Calculated properties

| compound | symmetry | system | functional | remark | result | lab value |
|---|---|---|---|---|---|---|
| O3Tm2 | R-3c | - | r2SCAN | - | atomic volume 13.7 Å³ per atom | O3Tm2 (Ia-3): volume 14.43 Å³/atom (diffraction) |
| BaF5Ni | Immm | - | r2SCAN+U | - | atomic volume 13.4 Å³ per atom | - |
| RbSrBi | F-43m | - | r2SCAN | - | heat of formation -0.75 eV/atom | - |
| C15 Al2Sr | - | non-spin-polarized | PBE | - | atomic volume 23.7 Å³ per atom | - |
| Fe2LuO4 | Pm | - | r2SCAN+U | - | magnetic moment 0.00 μB per atom | Fe2LuO4 (R-3m): net moment 0.414 μB/atom (a saturated moment, from the magnetisation) |
| Ge2TeSe | R3m | - | r2SCAN+D4 | - | atomic volume 25.5 Å³ per atom | - |
| Cs2Ba2Cr3F12 | C2/m | - | PBE | - | magnetic moment 0.63 μB per atom | - |
| HKNiSe2 | P21/m | - | r2SCAN | - | volumetric mass density 3.67 g/cm3; ΔE vs. competing phases 82 meV atom⁻¹; E_coh per atom 3.14 eV/atom | - |
| W3MoB4 | Amm2 | - | r2SCAN | - | shear modulus 208.2 GPa; modulus of elasticity in tension 521 GPa | - |
| Ag2Fe4Se2S5 | C2 | - | r2SCAN | - | atomic volume 21.9 Å³ per atom | - |
| Mn2Pt3Sn3Ti | Imm2 | - | r2SCAN+rVV10 | - | volumetric mass density 10.30 g/cm3; ΔE vs. competing phases 18 meV atom⁻¹; E_coh per atom 5.16 eV/atom; DOS at EF 0.49 per eV per atom | - |
| AgAuGa2O4 | R3m | - | r2SCAN | - | atomic volume 12.0 Å³ per atom | - |
| MnSe | P-43m | - | r2SCAN | - | volumetric mass density 3.95 g/cm3; E_coh per atom 3.61 eV/atom | MnSe (Fm-3m): density 5.45 g/cm³, cohesive energy 680 kJ/mol (heats of formation) |
| tetragonal RhTi | - | - | r2SCAN | - | B0 206 GPa | - |
| Cu2TlY2 | Cmmm | - | r2SCAN | - | heat of formation -0.36 eV/atom | - |
| Mn2O6Ta | P42/mnm | - | r2SCAN | the magnetic order is undecided | magnetic moment 0.00 μB per atom | - |
| MnNSbZr | P4/nmm | - | r2SCAN+rVV10 | - | magnetic moment 0.00 μB per atom | - |
| Pb3V2O8 | R-3m | - | a Pourbaix diagram (r2SCAN, with tabulated energies of ions and oxides) | - | worst-case fractional loss of atoms other than oxygen and hydrogen by dissolution or gas release in the window pH 5 to 9, 0.6 to 1 V 20 %; volume ratio of oxygen-containing solid products to the parent phase at its least stable point within pH 5 to 9 and 0.6 to 1 V 0.9; largest thermodynamic driving force for aqueous decomposition ΔG_pbx from 0.6 to 1 V at pH 5 to 9 0.03 eV/atom; log₁₀ S_max (solubility S in mol kg⁻¹, pH 5 to 9, E = 0.6 to 1 V) -4.2 | - |
| Cs3SnF5 | Amm2 | - | r2SCAN | - | heat of formation -2.72 eV/atom | - |
| B2OsTa2 | P4/mnc | non-spin-polarized | PBE | - | atomic volume 12.0 Å³ per atom | - |
| La12Ni2Sn3 | I4/mmm | - | r2SCAN | - | atomic volume 31.6 Å³ per atom | - |
| BaHfF6 | Fm-3m | - | PBE0 | - | calculated energy band gap 9.88 eV | - |
| H2MnO3 | Cm | - | r2SCAN+U+rVV10 | - | atomic volume 8.1 Å³ per atom | - |
| YAsS | P21/m | - | r2SCAN | - | magnetic moment 0.00 μB per atom | - |